First-principles data

We ran PBEsol on MnB2 (P6/mmm) and found that its atomic volume is 7.5 A^3/atom. Experimentally, it has a volume of 7.93 Å³/atom (diffraction). When ordered BaZr0.5Ti0.5O3 (Fm-3m) (at 10 GPa) is calculated with PET-OMAD-S (machine-learned potential), the atomic volume is 12.8 A^3/atom. When AlB2-type chromium diboride (P6/mmm) (at 8 GPa) is calculated with r2SCAN (remark: doubtful), the atomic volume is 7.6 A^3/atom. In the lab, CrB2 (P6/mmm) at ambient pressure shows a volume of 7.82 Å³/atom (diffraction). When monoclinic gallium oxide (+1% uniaxial strain along [010]) is calculated with GFN1-xTB (tight binding), the atomic volume is 11.2 A^3/atom. Experimentally, unstrained Ga2O3 (C2/m) has a volume of 10.44 Å³/atom (273 K, diffraction). When NiCrAs2Se6 (C2) (at 4 GPa) is calculated with rev-vdW-DF2, the atomic volume is 20.2 A^3/atom. When Li4SiCS6 (C2) is calculated with PET-OMat-S+D3(BJ) (machine-learned potential), the atomic volume is 17.9 A^3/atom. We ran PBE on GaLuO3 (R3c) and found that its atomic volume is 11.8 A^3/atom. When ordered Hf0.2Zr0.8O2 (I4/m) (-1.5% biaxial strain in the (001) plane) is calculated with PET-OMat-S+D3(BJ) (machine-learned potential), the atomic volume is 10.7 A^3/atom. We ran SevenNet-0 (machine-learned potential) on ordered CoBr1.5I0.5 (P-6m2) and found that its atomic volume is 28.3 A^3/atom. When delta-titanium hydride is calculated with PBE, the atomic volume is 7.2 A^3/atom. As measured, it has a volume of 7.42 Å³/atom (diffraction). We ran MACE-MPA-0 (machine-learned potential) on sodium bismuth sulfide (NaBiS2) (R-3m) (+2.25% biaxial strain in the (0001) plane) and found that its atomic volume is 25.2 A^3/atom. We ran PW91 on ScMg2PO2 (I4/mmm) (at 4 GPa) and found that its atomic volume is 13.3 A^3/atom.